- tetragonal Ag12InSn3 (P4/mmm, #123), neutral Sn interstitial, supercell size: 32 atoms: DFT-LDA density of states within about 0.4 eV of the Fermi level 0.316 states/eV per atom
- trigonal Ga5AlN3As3 (10-10) (P31m, #157), film 16.0 angstroms in thickness: PET-MAD-S 1.6 (machine-learned potential) surface energy -0.2 J/m2
- 6H-Ba4Ta2O9 (P63/m, #176), Re-for-Ta substitution, 1 out of 4: r2SCAN+D3(BJ) (remark: doubtful: it includes the strain energy of another functional's geometry) substitution energy 5.8 eV
- orthorhombic W2Ir5Pt (Amm2, #38), neutral missing W atom (site 1 of 2), supercell size: 32 atoms, reference: pure elements: DFT (PBEsol) formation energy 2.0 eV
- monoclinic InAl3P2SbAs (Cm, #8): HSE06 hybrid DFT (remark: doubtful: it includes the strain energy of another functional's geometry) energy of mixing from InAl3P2As2 and InAl3P2Sb2 in the Cm structure 0.464 meV/atom
- tetragonal Hf2Zr2NbN5 (110) (I4mm, #107), film 9.0 angstroms in thickness: HSE03 computed band gap 0.0 eV
- Ru2IrRhCo (C2/c): r2SCAN meta-GGA (remark: doubtful: it includes the strain energy of another functional's geometry) formation energy 0.1 eV/atom
- orthorhombic SnSe (Pnma, #62), two-dimensional (2D) nanosheet, number of layers: 3: DFT-LDA electron affinity 4.0 eV [experimental value: SnSe (orthorhombic (GeS-type, Pnma)): electron affinity = 4.03 eV ((100) face, photoemission plus optical absorption)]